r²SCAN+rVV10 gives Ag2In2GeSe6 (space group Cc) a volume of 26 Å³/atom. As measured, it has a volume of 25.76 Å³/atom (diffraction).
r2SCAN predicts that CaLu2HfO6 (space group Pmc21, orthorhombic) (spin-unpolarized) has a calculated band gap of 2.9 eV.
PBE gives LiYPd2 (space group Fm-3m) a volume of 18 Å³/atom.
r2SCAN gives YNi4B4 (space group P42/n) a density of 6.53 g/cm³, a cohesive energy of 5.72 eV/atom and a states at Fermi level of 0.398 per eV per atom.
r2SCAN gives Mg2PtO4 (space group Imma, orthorhombic) a volume of 11 Å³/atom.
PBE gives CuAl2-type CrSb2 (space group I4/mcm) a net magnetic moment of 0.7 μB/atom. Measurements on CrSb2 (I4/mcm) find a saturation moment per atom of 0.4 μB (saturation moment).
r²SCAN+rVV10 gives cubic potassium antimonide (space group Fm-3m, cubic) a shear modulus of 9 GPa and a Young's modulus of 22 GPa.
r2SCAN gives Ru8B7P (space group Pmm2, orthorhombic) an energy above competing phases of 31 meV/atom and a states at Fermi level of 0.30 per eV per atom.
r2SCAN predicts that elpasolite K2NaCrF6 has a shear modulus of 31 GPa and a Young's modulus of 78 GPa.
r2SCAN gives LiGaF4 (space group P3) a net magnetic moment of 0.0 μB/atom.
PBE gives AsSeI (space group P21/m, monoclinic) a formation energy of -0.2 eV/atom.
r2SCAN predicts that MnFe2IrO8 (space group P2, monoclinic) has a density of 6.86 g/cm³, an energy above competing phases of 30 meV/atom, a cohesive energy of 4.95 eV/atom and a states at Fermi level of 0.30 per eV per atom.
r2SCAN gives TbAu2Cd (space group Fm-3m, cubic) a formation energy of -0.7 eV/atom.
r2SCAN gives 6H-Ba3InRu2O9 a volume of 14 Å³/atom. Experiment gives it a volume of 14.11 Å³/atom (diffraction).
r2SCAN predicts that WMnFeB2 (space group Imm2) has a net magnetic moment of 0.0 μB/atom.
r²SCAN+U gives Li2V(PO4)F (space group C2/c) a volume of 11 Å³/atom.
PBE gives orthorhombic manganese phosphide (space group Pnma, orthorhombic) a density of 5.97 g/cm³, an energy above competing phases of -92 meV/atom, a cohesive energy of 4.31 eV/atom and a states at Fermi level of 0.56 per eV per atom. Experiment gives it a density of 5.706 g/cm³ (X-ray).
PBE predicts that LaRh3B2 (space group P6/mmm, hexagonal) has a formation energy of -0.7 eV/atom.
r2SCAN gives La2Mn4Si3H2 (space group I4/mmm, tetragonal) a largest atomic moment of 3.72 μB, a magnetisation of 0.00 T, a size of the spin polarisation at Fermi level of 0.0 % and a lead of parallel spins over the best other order of -187 meV per magnetic atom.
r2SCAN predicts that SrLu4O7 (space group Cm) has a volume of 14 Å³/atom.
PBE predicts that EuRe2B6 (space group Cmmm, orthorhombic) has a shear modulus of 157 GPa and a Young's modulus of 384 GPa.
HSE06 gives CaZrSiO5 (space group C2/c, monoclinic) a calculated band gap of 6.3 eV.
PBEsol, quasi-harmonic to first order gives La2CdAl3 (space group R-3m, rhombohedral) a thermal expansion along c at 300 K by PBEsol of 17.4 10⁻⁶/K.
r2SCAN gives calcium arsenide (space group P-3m1, trigonal) a net magnetic moment of 0.0 μB/atom.
r2SCAN predicts that Yb3TlH (space group Pm-3m, cubic) has a density of 10.59 g/cm³, an energy above competing phases of 49 meV/atom, a cohesive energy of 2.53 eV/atom and a states at Fermi level of 0.93 per eV per atom.
r²SCAN+rVV10 predicts that BaNi2Ge2 (space group Cmcm, orthorhombic) has a volume of 20 Å³/atom.
r2SCAN gives CoMn2NbO6 (space group R3) a net magnetic moment of 0.6 μB/atom.
r²SCAN+rVV10 gives Sr2MnO2Cl2 (space group I4/mmm, tetragonal) a volume of 18 Å³/atom.
r2SCAN gives RbMn2Te2 (space group Fmmm, orthorhombic) a density of 5.06 g/cm³, an energy above competing phases of 121 meV/atom, a cohesive energy of 3.07 eV/atom and a states at Fermi level of 0.20 per eV per atom.
HSE06 gives boron trioxide (space group P32, trigonal) a calculated least direct gap of 10.54 eV and a density of 3.16 g/cm³. In the lab, B2O3 (amorphous) shows a density of 1.84 g/cm³ (293 K).
DD-RSH-CAM with spin-orbit coupling gives Rb2NaAsBr6 (space group Fm-3m) a calculated excess of the least direct gap over the band gap by DD-RSH-CAM of 0.25 eV.
r2SCAN predicts that Cu2AuAl (space group P4/nmm) has a density of 10.73 g/cm³, an energy above competing phases of 18 meV/atom, a cohesive energy of 3.92 eV/atom and a states at Fermi level of 0.25 per eV per atom.